Calculated properties

Co$_{2}$NiCu$_{2}$Al$_{5}$ (space group Cm) was studied in HSEsol, where its calculated band gap equals 0.00 eV. MgV$_{2}$O$_{5}$ (space group Cmcm) was studied in HSE12, where its calculated band gap equals 4.30 eV. Within HSE06, Mg$_{2}$NiSe$_{4}$ (space group Imma) is found to have a calculated band gap of 0.00 eV. Experimentally, unstrained RhSn2 (C16, I4/mcm) has a band gap of 0 eV (a metal, no gap). Within PBEsol, RhSn$_{2}$ (space group I4/mcm) (+1% isotropic strain within the (110) plane) is found to have a calculated band gap of 0.00 eV. sulfur dioxide (space group Aea2) was studied in LDA, where its calculated band gap equals 1.68 eV. Within r2SCAN-L, Cu$_{5}$RhPt$_{2}$ (space group P3m1) is found to have a calculated band gap of 0.00 eV. Within rVV10, TiZrSe$_{2}$Te$_{2}$ (space group C2/m) is found to have a calculated band gap of 0.00 eV. HgMoF$_{6}$ (space group P6$_{3}$/mmc) was studied in HSEsol, where its calculated band gap equals 0.82 eV. Ge$_{3}$Si$_{2}$C (space group P3m1) (at a pressure of 4 GPa) was studied in HSE06, where its calculated band gap equals 0.00 eV. Within r2SCAN+D3(BJ), C$_{2}$N$_{2}$Te$_{3}$ (space group Pnma) is found to have a calculated band gap of 1.73 eV. VZnGa2 (space group I-4m2) (+2.4% uniaxial strain along [001]) was studied in HSE06, where its calculated band gap equals 0.00 eV. Within rMGGAC, Cr$_{2}$S$_{3}$Se (space group P3m1) is found to have a calculated band gap of 0.16 eV. Within TM, Sn3Si5C6Ge2 (space group P3m1) is found to have a calculated band gap of 0.00 eV. Measurements on SiO2 (phase not stated) find a band gap of 9.0 eV (indirect). Within HSE06+D3(BJ), SiO2 (space group P-3m1) is found to have a calculated band gap of 8.58 eV. Within HSE06, Ga$_{2}$B$_{3}$N$_{5}$ (space group Cm) (+1.5% biaxial strain in (010), no Poisson relaxation) is found to have a calculated band gap of 4.11 eV. Within r2SCAN, antiperovskite Y3TlC (space group Pm-3m) is found to have a calculated band gap of 0.00 eV. γ-PdCl2 (space group P21/c) was studied in MN15, where its calculated band gap equals 4.22 eV. Within WC, CrGa (space group Fd$\bar{3}$m) (using the CrAl cell parameters) is found to have a calculated band gap of 0.00 eV. Within HISS, CoAu3 (space group I4/mmm) (remark: not the ground state) is found to have a calculated band gap of 0.00 eV. Within SCAN+rVV10, C$_{7}$H$_{8}$Se (space group P2$_{1}$) is found to have a calculated band gap of 3.30 eV. When C2H5NO2 (P31) at ambient pressure is measured, the optical gap is 4.86 eV (UV-vis transmission). C$_{2}$H$_{5}$NO$_{2}$ (space group P3$_{1}$) (at a pressure of 4 GPa) was studied in HSE06+D3, where its calculated band gap equals 6.82 eV. RuPd3Ge4 (space group Pm) (+3% biaxial strain in the (001) plane) was studied in WC, where its calculated band gap equals 0.00 eV. Nb$_{2}$MoWS$_{6}$Se$_{2}$ (space group P1) (-1% isotropic strain within the (001) plane) was studied in HSE06+D3(BJ) (remark: doubtful), where its calculated band gap equals 0.30 eV. Within r2SCAN, Mg$_{4}$MnCd$_{3}$S$_{4}$Te$_{4}$ (space group Cm) (+3% uniaxial strain parallel to [010]) is found to have a calculated band gap of 1.82 eV. Within HSE12s, Mg$_{2}$GdAg (space group I4/mmm) is found to have a calculated band gap of 0.00 eV. Sc$_{6}$ZrTiO$_{2}$ (space group Cm) (using the Sc$_{6}$HfZrO$_{2}$ cell parameters) was studied in PBEsol+DMFT, where its calculated band gap equals 0.00 eV. Bi$_{2}$SbTe$_{3}$ (space group P$\bar{3}$m1) was studied in HSE06, where its calculated band gap equals 0.00 eV. Measurements on Si (diamond cubic, Fd-3m) find a band gap of 1.12 eV (300 K, absorptance spectroscopy with Tauc analysis). Within HSE06, silicon-V is found to have a calculated band gap of 0.00 eV. Ba$_{2}$Mo$_{2}$CO$_{5}$ (space group P4/mmm) was studied in HSE12s, where its calculated band gap equals 0.00 eV. CsKZnPb (space group Ama2) (using the CsKCdPb cell parameters) was studied in B1WC, where its calculated band gap equals 0.73 eV. Within HISS, InPd$_{4}$BiSb$_{2}$ (space group Cm) (ordered Imm2 structure) is found to have a calculated band gap of 0.00 eV. Cs$_{4}$Cu$_{2}$PSb (space group Amm2) was studied in evGW@r2SCAN, where its calculated band gap equals 2.06 eV.